With r2SCAN meta-GGA, we obtain for ScInN2 (Pmmn, #59) (-1% uniaxial strain along [001]) (remark: without LO-TO splitting) a top optical phonon of 592 cm⁻¹. Calculations on magnesite (MgCO3) (-0.75% biaxial strain in the (0001) plane) with DFT (PBEsol) (remark: without LO-TO splitting) yield a top optical phonon of 1455 cm⁻¹. Experiment gives unstrained MgCO3 (R-3c) a highest zone-centre phonon of 1446 cm⁻¹ (single crystal, Raman). Calculations on Zr2VB4 (Immm, #71) (+2.4% biaxial strain in the (001) plane, other dimensions held) with DFT (PBEsol) (remark: without LO-TO splitting) yield a top optical phonon of 854 cm⁻¹. Calculations on Sn2Ge2PAs3 (C2) with r2SCAN meta-GGA (remark: without LO-TO splitting) yield a top optical phonon of 338 cm⁻¹. With r2SCAN meta-GGA, we obtain for BaSrZnP2 (Cmc21) (remark: without LO-TO splitting) a top optical phonon of 277 cm⁻¹. Calculations on RuPSe (P2_1/c, #14) with r2SCAN meta-GGA (remark: without LO-TO splitting) yield a top optical phonon of 382 cm⁻¹. Calculations on TiW2C2 (Immm, #71) with r2SCAN meta-GGA (remark: without LO-TO splitting) yield a top optical phonon of 705 cm⁻¹. With DFT-LDA, we obtain for graphite (C) (P6_3/mmc, #194) (remark: without LO-TO splitting) a top optical phonon of 1616 cm⁻¹. Experiment gives C (P63/mmc) a highest zone-centre phonon of 1588 cm⁻¹ (graphite, E2u intralayer mode, IR active, infrared reflectance). With r²SCAN+D3(BJ)-ATM, we obtain for BaSrTe2 (R-3m, #166) (remark: without LO-TO splitting) a top optical phonon of 136 cm⁻¹. Calculations on In3Al2GaSb6 (P31m) (+1.5% biaxial strain in the (0001) plane) with r2SCAN meta-GGA (remark: without LO-TO splitting) yield a top optical phonon of 298 cm⁻¹. With AM05, we obtain for argutite (GeO2) (remark: without LO-TO splitting) a top optical phonon of 811 cm⁻¹. In experiments on GeO2 (P42/mnm), the highest zone-centre phonon is 870 cm⁻¹ (rutile, B2g Raman). With SevenNet-0 (machine-learned potential), we obtain for HfPtPd2 (P4/mmm, #123) (remark: without LO-TO splitting) a top optical phonon of 160 cm⁻¹. With MACE-MPA-0+D3(BJ) (machine-learned potential), we obtain for RbBa2SbO (P4/mmm, #123) (remark: without LO-TO splitting) a top optical phonon of 292 cm⁻¹. With r2SCAN meta-GGA, we obtain for Mg2Cd3S5 (R3m, #160) (remark: without LO-TO splitting) a top optical phonon of 393 cm⁻¹. Calculations on Ag2CdSiO4 (I-42m) (on the lattice of Ag2ZnSiO4) with SevenNet-0 (machine-learned potential) (remark: without LO-TO splitting) yield a top optical phonon of 928 cm⁻¹. With r2SCAN meta-GGA, we obtain for Cd3HgTe4 (R3m, #160) (+2.25% uniaxial strain along [1-100]) (remark: without LO-TO splitting) a top optical phonon of 153 cm⁻¹. Calculations on Tl2PdCl3Br (Amm2, #38) (-0.8% uniaxial strain along [001]) with DFT (PBEsol) (remark: without LO-TO splitting) yield a top optical phonon of 328 cm⁻¹. Calculations on Be2PN3 (Cmc2_1, #36) with r²SCAN+D3(BJ)-ATM (remark: without LO-TO splitting) yield a top optical phonon of 1033 cm⁻¹. With r2SCAN meta-GGA, we obtain for ZnSe (Fm-3m) (+1% biaxial strain in the (001) plane) (remark: without LO-TO splitting) a top optical phonon of 81 cm⁻¹. In experiments on unstrained ZnSe (zinc blende, F-43m), the highest zone-centre phonon is 205 cm⁻¹ (powder, 300 K, Raman scattering). Calculations on Sc2CH2 (P-3m1, #164) with r²SCAN+D3(BJ) (remark: without LO-TO splitting) yield a top optical phonon of 1197 cm⁻¹. Calculations on GeGa2O4 (Ama2, #40) with GFN1-xTB (tight binding) (remark: without LO-TO splitting) yield a top optical phonon of 767 cm⁻¹. Calculations on Ca2Ag2Al (Immm) with DFT-LDA (remark: without LO-TO splitting) yield a top optical phonon of 275 cm⁻¹. With r2SCAN meta-GGA, we obtain for TaNbCo2Si2 (P-4m2, #115) (+1.5% biaxial strain in the (001) plane, other dimensions held) (remark: without LO-TO splitting) a top optical phonon of 376 cm⁻¹. With PET-OMAD-S (machine-learned potential), we obtain for YPd5Ga (P4/mmm) (remark: without LO-TO splitting) a top optical phonon of 237 cm⁻¹. With DFT (PBEsol), we obtain for Ta4MoC4 (I4/m) (remark: without LO-TO splitting) a top optical phonon of 743 cm⁻¹. With r2SCAN meta-GGA, we obtain for LiAgGa2S4 (I-42m, #121) (+1.2% biaxial strain in the (001) plane) (remark: without LO-TO splitting) a top optical phonon of 392 cm⁻¹. Calculations on Ag2NaTa3O9 (P-3m1) with r2SCAN meta-GGA (remark: without LO-TO splitting) yield a top optical phonon of 948 cm⁻¹. Calculations on NbW3 (P4/mmm) with r2SCAN meta-GGA (remark: without LO-TO splitting) yield a top optical phonon of 263 cm⁻¹. With DFT (PBEsol), we obtain for GaSc4InN6 (P3m1, #156) (remark: without LO-TO splitting) a top optical phonon of 651 cm⁻¹. Calculations on Ba4SeTe3 (Pmmm, #47) (-1.6% biaxial strain in the (001) plane) with r2SCAN meta-GGA (remark: without LO-TO splitting) yield a top optical phonon of 123 cm⁻¹. With r2SCAN meta-GGA, we obtain for La2CuAsS5 (Ima2, #46) (remark: without LO-TO splitting) a top optical phonon of 382 cm⁻¹. Calculations on TaRuCo (P63/mmc) (-1.5% uniaxial strain along [0001]) with r2SCAN meta-GGA (remark: without LO-TO splitting) yield a top optical phonon of 285 cm⁻¹.